Computed values

| compound | space group | case | functional | remark | result | lab value |
|---|---|---|---|---|---|---|
| Hf5Co4Ge | P4/mmm | - | DFT-HSE06 | - | density of states N(E) averaged over approximately E_F ± 0.2 eV 0.294 states/eV per atom; near-E_F spin polarization 13.81 %; highest spin magnetic moment among all atomic sites 1.696 Bohr magnetons | - |
| Sr2Pd3CdBi4 | P-4m2, no. 115 | - | DFT-HSE06 | doubtful | density of states N(E) averaged over approximately E_F ± 0.2 eV 0.285 states/eV per atom | - |
| Ru3Ni2Si5 | R-3m | - | N12 | - | density of states N(E) averaged over approximately E_F ± 0.2 eV 0.752 states/eV per atom | - |
| Hf3Zr3CoBi2 | P-62m | +1% biaxial strain in the (0001) plane | DFT-PBEsol | - | density of states N(E) averaged over approximately E_F ± 0.2 eV 0.717 states/eV per atom; E_strain 2.590 meV per atom; avg. in-plane stress (+ = tension) 2.197 GPa | - |
| Hf3RuRh2 | P4/mmm, no. 123 | pressurized to 16 GPa | DFT (LDA) | - | density of states N(E) averaged over approximately E_F ± 0.2 eV 0.747 states/eV per atom | - |
| CrIrPd6 | P4/mmm, no. 123 | - | optB86b-vdW | doubtful | density of states N(E) averaged over approximately E_F ± 0.2 eV 1.406 states/eV per atom; near-E_F spin polarization 20.93 %; highest spin magnetic moment among all atomic sites 2.965 Bohr magnetons | - |
| V4SnC2Se | P-6m2, no. 187 | - | rMS-RPBEl | - | density of states N(E) averaged over approximately E_F ± 0.2 eV 0.714 states/eV per atom | - |
| TiN2 | Pnnm | - | SCAN+rVV10 | - | density of states N(E) averaged over approximately E_F ± 0.2 eV 0.120 states/eV per atom | - |
| Ag4Cu3Al | I4/mmm, no. 139 | - | OFR2 | - | density of states N(E) averaged over approximately E_F ± 0.2 eV 0.296 states/eV per atom | - |
| Sc2Au2Zn3 | C2/m, no. 12 | under biaxial strain of +1.2% in the (100) plane | DFT-PBEsol | - | density of states N(E) averaged over approximately E_F ± 0.2 eV 0.499 states/eV per atom; E_strain 1.940 meV per atom; avg. in-plane stress (+ = tension) 1.659 GPa | - |
| AgAuSn | F-43m, no. 216 | - | MN15-L | - | density of states N(E) averaged over approximately E_F ± 0.2 eV 0.356 states/eV per atom; mean Fermi speed 11.77 10⁵ m/s | - |
| Ba2ZnAl | Imm2, no. 44 | -2.25% (100) biaxial strain, out-of-plane dimension fixed | DFT-HSE06 | doubtful: the k-mesh, or the interpolation on it, may be too coarse | density of states N(E) averaged over approximately E_F ± 0.2 eV 0.529 states/eV per atom; mean Fermi speed 4.357 10⁵ m/s; E_strain 7.189 meV per atom | - |
| Co4AgRu5 | P4/mmm, no. 123 | cell parameters taken from Co4AgAl5 | rev-vdW-DF2 | - | density of states N(E) averaged over approximately E_F ± 0.2 eV 1.503 states/eV per atom; near-E_F spin polarization -42.98 %; highest spin magnetic moment among all atomic sites 1.180 Bohr magnetons | - |
| PdO2F | C2221, no. 20 | under biaxial strain of +3% in the (010) plane | DFT (LDA) | - | density of states N(E) averaged over approximately E_F ± 0.2 eV 0.517 states/eV per atom | - |
| Ta2Al3 | Cmcm, no. 63 | pressurized to 15 GPa | OFR2 | - | density of states N(E) averaged over approximately E_F ± 0.2 eV 0.544 states/eV per atom | - |
| MnCu4Al5 | P4/mmm, no. 123 | - | DFT-r2SCAN | - | density of states N(E) averaged over approximately E_F ± 0.2 eV 0.260 states/eV per atom; near-E_F spin polarization -8.41 %; highest spin magnetic moment among all atomic sites 2.635 Bohr magnetons | - |
| YbPt5 | Cm | - | DFT-PBEsol | doubtful: the average over energy may be far from the value at the Fermi level itself, and can even change the other way | density of states N(E) averaged over approximately E_F ± 0.2 eV 3.098 states/eV per atom | - |
| IrCo3 | Pm-3m, no. 221 | - | rMS-RPBEl | doubtful | density of states N(E) averaged over approximately E_F ± 0.2 eV 0.871 states/eV per atom; near-E_F spin polarization -36.53 % | - |
| VPd5As | P4/mmm, no. 123 | - | PBEsol+SOC | - | density of states N(E) averaged over approximately E_F ± 0.2 eV 0.836 states/eV per atom; highest spin magnetic moment among all atomic sites 1.584 Bohr magnetons; maximum absolute local orbital moment 0.025 Bohr magnetons | - |
| Sr4Zn3Si | Pmm2, no. 25 | - | DFT-r2SCAN | - | density of states N(E) averaged over approximately E_F ± 0.2 eV 0.682 states/eV per atom | - |
| L12 FePd3 | Pm-3m | -0.8% uniaxial strain along [110] | DFT-HSE06 | - | density of states N(E) averaged over approximately E_F ± 0.2 eV 0.328 states/eV per atom; near-E_F spin polarization -52.06 %; highest spin magnetic moment among all atomic sites 3.850 Bohr magnetons; E_strain 0.456 meV per atom; longitudinal stress in uniaxial tension (+) or compression (−) -1.443 GPa | unstrained FePd3 (Pm-3m): ordered moment 3 μB (for Fe, neutron diffraction) |
| NbZr2N | Immm | - | AM05 | - | density of states N(E) averaged over approximately E_F ± 0.2 eV 0.696 states/eV per atom; mean Fermi speed 2.628 10⁵ m/s | - |
| Mo3W5 | Im-3m | on the lattice of Nb3W5 | DFT-HSE06 | - | density of states N(E) averaged over approximately E_F ± 0.2 eV 0.373 states/eV per atom | - |
| Nb2Mo2CN3 | P3m1, no. 156 | uniaxial strain ε = +2.4% along [0001] | WC | - | density of states N(E) averaged over approximately E_F ± 0.2 eV 0.362 states/eV per atom | - |
| CaCoNiSi2 | P42/mmc, no. 131 | - | DFT-r2SCAN | - | density of states N(E) averaged over approximately E_F ± 0.2 eV 0.690 states/eV per atom | - |
| Hf5TaAg2 | P-4m2, no. 115 | uniaxial strain ε = +1.2% along [001] | r²SCAN+SOC | - | density of states N(E) averaged over approximately E_F ± 0.2 eV 0.871 states/eV per atom | - |
| V5Ga4 | I4/mmm, no. 139 | - | DFT-PBEsol | - | density of states N(E) averaged over approximately E_F ± 0.2 eV 0.525 states/eV per atom | - |
| MgCrCo2B4 | Pmmm, no. 47 | - | rVV10 | - | density of states N(E) averaged over approximately E_F ± 0.2 eV 0.527 states/eV per atom | - |
| SrPdCu4 | P-6m2 | +0.75% biaxial strain in the (0001) plane | DFT-r2SCAN | doubtful: the k-mesh, or the interpolation on it, may be too coarse | density of states N(E) averaged over approximately E_F ± 0.2 eV 0.286 states/eV per atom | - |
| Mo3Rh2Cu3 | R32, no. 155 | - | DFT-r2SCAN | - | density of states N(E) averaged over approximately E_F ± 0.2 eV 0.735 states/eV per atom | - |
| KU2S6 | Immm | - | DFT-r2SCAN | doubtful: this method may have relaxed the cell to another structure than the given one | density of states N(E) averaged over approximately E_F ± 0.2 eV 0.478 states/eV per atom; near-E_F spin polarization 99.98 %; highest spin magnetic moment among all atomic sites 2.449 Bohr magnetons | - |
| TiCoCuAl | F-43m | - | DFT-PBEsol | - | density of states N(E) averaged over approximately E_F ± 0.2 eV 0.882 states/eV per atom; mean Fermi speed 2.490 10⁵ m/s; Voigt–Reuss–Hill shear modulus 68.96 GPa; Young's modulus E in the Hill approximation 182.7 GPa; elastic tensor component C11 224.5 GPa; elastic tensor component C12 147.8 GPa | - |